DFT results

We ran hybrid DFT (HSE06) on monoclinic Al$_3$GaN$_2$P$_2$ in Pm, monoclinic and found that its calculated electronic band gap is 1.5 eV. We ran SevenNet-l3i5+D3(BJ) (machine-learned potential) on orthorhombic SnSTe in I2$_1$2$_1$2$_1$, orthorhombic (uniaxial strain ε = -3% along [100]) (remark: doubtful: it relaxed to a cell whose proportions differ from the given one's by over 8%) and found that its lowest zone-centre optic mode frequency (negative when imaginary) is 11.07 cm⁻¹. When tetragonal lutetium oxybromide in P4/nmm, tetragonal is calculated with TASK, the calculated electronic band gap is 6.4 eV. When KLi2F3 in I4/mmm (on the lattice of RbLi2F3) is calculated with DFT (r2SCAN) (remark: without LO-TO splitting), the ω$_{max}$(Γ) is 479 cm⁻¹. Measurements on ZrW2O8 (P213) find a volume of 17.44 Å³/atom (diffraction). When trigonal zirconium tungstate in P$\bar{3}$m1, trigonal is calculated with r2SCAN+rVV10 (remark: doubtful: it relaxed to a cell whose proportions differ from the given one's by over 8%), the average volume per atom is 15 A^3/atom. When orthorhombic TaZrCo$_4$Si$_4$ in Cmmm, orthorhombic (+1.6% biaxial strain parallel to (001)) is calculated with DFT (PBEsol), the lowest zone-centre optic mode frequency (negative when imaginary) is 99.99 cm⁻¹. We ran hybrid DFT (HSE06) on orthorhombic ZnHg$_3$Se$_2$Te$_2$ in Amm2, orthorhombic and found that its calculated electronic band gap is 0.2 eV. We ran DFT-LDA on tetragonal In$_3$Cu$_3$NbTa in P4mm, tetragonal and found that its average volume per atom is 16 A^3/atom.